DFT results

AuO2 (Cmcm)
functional: DFT-LDA
mean density of states in a window of roughly ±0.2 eV centred on E_F: 0.726 states/eV per atom

rhombohedral NiAl3 (nickel trialuminide) (R-3m), uniaxial strain ε = -0.75% along [0001]
functional: GGA-PBE
mean density of states in a window of roughly ±0.2 eV centred on E_F: 0.304 states/eV per atom
average Fermi velocity: 6.663 10⁵ m/s
strain energy E_s: 0.393 meV atom⁻¹
uniaxial stress (tension positive): -1.232 GPa

trigonal YAl3N4 (P3m1)
functional: DFT-LDA
computed energy gap: 2.29 eV

monoclinic Ru2Ir (C2/c)
functional: DFT-LDA
volume: 13.3 Å³ per atom

rhombohedral CdZnS2 (R3m)
functional: GGA-PBEsol
computed direct gap E_g,dir: 1.263 eV

tetragonal CoNiAl2 (P4/mmm), biaxial ε_∥ = +1.2%, (100) plane
functional: GGA-PBEsol
lowest zone-center optical phonon frequency (negative if imaginary): 179.9 1/cm

hexagonal Co3Pd (P-6m2)
functional: GGA-PBEsol
volume: 11.7 Å³ per atom

NaLiS2 (P3m1)
functional: WC
harmonic mean of the directional hole effective masses: 1.307 m0

monoclinic FePS3 (iron phosphorus trisulfide) (C2/m), biaxial ε_∥ = -2.4%, (001) plane
functional: r2SCAN meta-GGA
remark: not the ground state
largest local magnetic moment (spin contribution): 3.272 Bohr magnetons
expt.: unstrained FePS3 (monoclinic layered, C2/m): ordered moment = 4.52 μB (single crystal, for Fe, 2 K, single-crystal neutron diffraction)

trigonal VSe2 (vanadium diselenide) (P-3m1)
functional: DFT-LDA
mean density of states in a window of roughly ±0.2 eV centred on E_F: 0.794 states/eV per atom
average Fermi velocity: 3.083 10⁵ m/s
largest local magnetic moment (spin contribution): 0.000 Bohr magnetons

α-titanium (P6_3/mmc)
functional: revPBE
lowest zone-center optical phonon frequency (negative if imaginary): 129.4 1/cm

simple cubic bismuth
functional: rSCAN
remark: doubtful
average Fermi velocity: 17.46 10⁵ m/s

trigonal SiGe (P3m1)
functional: GGA-PBE
remark: doubtful: the smearing may have much effect on the result
G_VRH: 50.32 GPa
E_Hill: 123.2 GPa
elastic stiffness c11: 146.4 GPa
elastic stiffness c12: 48.56 GPa

trigonal AlBNP (P3m1), at a pressure of 5 GPa
functional: PET-OMAD-S+D3(BJ) (machine-learned potential)
G_VRH: 100.9 GPa
E_Hill: 257.7 GPa
elastic stiffness c11: 362.7 GPa
elastic stiffness c12: 113.5 GPa
elastic stiffness c13: 87.24 GPa
elastic stiffness c33: 432.7 GPa

CdZn3S2Se2 (Cmm2)
functional: PBEsol+D3
average electron effective mass: 0.13 m0

cubic strontium hafnate
functional: r2SCAN meta-GGA
computed energy gap: 4.34 eV
expt.: band gap = 6.1 eV (cubic perovskite)

GaInBN3 (Cmcm)
functional: rev-vdW-DF2
density: 5.655 g/cc
average nearest-neighbour interatomic distance: 1.707 angstrom
cell parameter a: 3.001 angstrom
unit-cell parameter b: 16.99 angstrom
lattice constant c: 5.467 angstrom
mean In-site bond distance (CN = 3): 2.041 angstrom

TaVO5 (P21/m), +2.4% biaxial strain in the (001) plane, other dimensions held
functional: GGA-PBE
harmonic mean of the directional hole effective masses: 2.353 m0
strain energy E_s: 11.75 meV atom⁻¹
average of the two in-plane principal stresses (tension taken as positive): 5.525 GPa

Mo5S4Se6 (P-3m1)
functional: WC
remark: doubtful: it includes the strain energy of another functional's geometry
heat of formation: -0.57 eV per atom

orthorhombic CuZr (Cmcm)
functional: GGA-PBE
mean density of states in a window of roughly ±0.2 eV centred on E_F: 0.931 states/eV per atom
average Fermi velocity: 2.433 10⁵ m/s

tetragonal CuAgCl2 (P-4m2), at a pressure of 1 GPa
functional: PBE+D4
volume: 21.7 Å³ per atom

orthorhombic Hf2Nb3 (Fmmm)
functional: GGA-PBE
mean density of states in a window of roughly ±0.2 eV centred on E_F: 1.591 states/eV per atom

monoclinic HfTaVC3 (C2/c)
functional: GGA-PBE
volume: 11.0 Å³ per atom

tetragonal MgPb2O3 (P4mm)
functional: HSE06@PBE
computed direct gap E_g,dir: 2.866 eV

orthorhombic Y2In3AlN6 (Amm2)
functional: PET-MAD-S 1.6 (machine-learned potential)
volume: 12.7 Å³ per atom

trigonal Si2CGe (P3m1), biaxial ε_∥ = +1%, (0001) plane
functional: GGA-PBE
computed energy gap: 0.00 eV

TiAl2 (Cmmm), +0.75% biaxial strain in the (001) plane
functional: DFT-LDA
volume: 15.3 Å³ per atom
expt.: unstrained TiAl2 (Cmmm): volume = 16.09 Å³/atom (diffraction)

trigonal Cd2Zn2SeSTe2 (P3m1)
functional: GGA-PBEsol
volume: 27.0 Å³ per atom

tetragonal BaSrTiSnO6 (P4_2/mmc)
functional: MACE-MPA-0 (machine-learned potential)
remark: doubtful: the cells may differ in a second way, such as a distortion that only some of them made, so their differences needn't come from the stated change
total energy with respect to the I-4-ordered phase: -2.419 meV atom⁻¹

monoclinic HfMo3N4 (P2/m), shear strain of +2.25% between the [001] and [010] directions
functional: GGA-PBE
mean density of states in a window of roughly ±0.2 eV centred on E_F: 0.447 states/eV per atom
strain energy E_s: 3.867 meV atom⁻¹
shearing stress (τ): 5.236 GPa

MoSeTe, sheet, +3% biaxial strain in its plane
functional: r2SCAN meta-GGA
computed direct gap E_g,dir: 1.204 eV

Al5P4As (Imm2)
functional: WC
volume: 21.2 Å³ per atom